Computed values

monoclinic Cr2Pd3Pt5 (space group Pm, monoclinic), FM by HSE06 hybrid DFT (remark: doubtful: the cell isn't fully relaxed) => volume per atom 15 Å³/atom
tetragonal BaMn2Ge2 (space group I4/mmm, tetragonal), +1% biaxial strain parallel to (001) by DFT (PBEsol) => volume per atom 20 Å³/atom
orthorhombic V2Fe3Ni3 (space group Pmmm, orthorhombic) by PET-OMat-S (machine-learned potential) => volume per atom 11 Å³/atom
β-cristobalite SiO2 (space group I-42d), +2.4% biaxial strain in the (100) plane by non-SCC DFTB (tight binding) => volume per atom 15 Å³/atom; vs measured: unstrained SiO2 (P3221): volume 12.56 Å³/atom (diffraction)